Computed values

compound & symmetry & system & functional & remark & net magnetic moment [μB/atom] & observed \\
\hline
wolframite-type ReMnO4 & P2/c & - & DFT-r2SCAN & - & 0.00 & - \\
Mn3InC & Pm-3m & spins ferromagnetic & DFT-r2SCAN & - & 1.71 & - \\
Fe3CuO2F6 & P2_1/c & - & DFT-r2SCAN & - & 0.00 & - \\
MnTl5F9 & Pmc2_1 & - & DFT-r2SCAN & - & 0.20 & - \\
cubic perovskite FeBaO3 & - & - & MS2 & doubtful: the k-mesh, or the interpolation on it, may be too coarse & 0.70 & saturation moment per atom 0.7 μB (cubic perovskite, powder, in a saturating field, magnetisation) \\
CrAgCs2Cl6 & P-3m1 & -2% [11-20] uniaxial strain & DFT-HSE06 & - & 0.30 & - \\
Bi2MnTe4 & R-3m & +3% [11-20] uniaxial strain & PBE+D3(BJ) & not the ground state & 0.71 & - \\
K2CoO2 & P21/c & - & DFT-r2SCAN & - & 0.00 & - \\
Mn2Na2AsSb & P4mm & - & DFT-PBE & - & 0.00 & - \\
V2TiWS8 & C2/m & - & DFT-PBE & - & 0.09 & - \\
Pb2HfRuO6 & P4/mmm & - & AM05 & - & 0.16 & - \\
MoCrTe4 & P-6m2 & +2.25% shear strain between [11-20] and [1-100] & vdW-DF-cx & - & 0.34 & - \\
FeCo3 & Pmmm & +2% uniaxial strain along [010] & DFT-PBEsol & - & 1.81 & - \\
Co2ZnMgF10 & C2 & - & DFT-PBEsol & - & 0.57 & - \\
TiPbLiH6 & F-43m & - & DFT-r2SCAN & - & 0.09 & - \\
Fe5Pd & P-6m2 & in the unit cell of PdNi5 & revPBE & - & 2.25 & - \\